Computed values

compound; symmetry; system; observed; theory; volume [Å³ per atom]
B1 calcium oxide; -; +3.6% (001) biaxial strain; unstrained CaO (Fm-3m): volume = 13.92 Å³/atom (300 K, diffraction); rigid-ion Morse (force field); 14.4
ordered Mg₀.₅Cd₀.₅O; P4/mmm, #123; -; -; PBE; 11.9
tetragonal diplatinum silicide; -; +0.5% (001) biaxial strain; unstrained Pt2Si (I4/mmm): volume = 15.49 Å³/atom (diffraction); PBEsol; 15.4
ordered Nb₀.₇₅Ta₀.₂₅N; P-6m2, #187; -; -; AM05; 10.4
Ag; Fm-3m; -; volume = 17.05 Å³/atom (293 K, diffraction); PBE; 17.8
B1 lanthanum antimonide; -; -; volume = 33.93 Å³/atom (diffraction); MACE-MPA-0 (machine-learned potential); 35.3
B2 ScCd; Pm-3m, #221; -; -; AM05; 21.1
c-boron phosphide; -; external pressure of 6 GPa; BP (F-43m) at ambient pressure: volume = 11.68 Å³/atom (diffraction); PBE; 11.4
In₂AlP₃; I-4m2, #119; -; -; GFN1-xTB (tight binding); 24.6
B₂NP; I-42d, #122; +1% (110) biaxial strain; -; PBEsol; 8.6
B1 cesium iodide; -; -; CsI (Pm-3m): volume = 47.62 Å³/atom (diffraction); LDA; 51.9
rocksalt lead sulfide; -; +3% (001) biaxial strain; unstrained PbS (Fm-3m): volume = 25.86 Å³/atom (120 K, diffraction); PET-OMAD-S (machine-learned potential); 27.2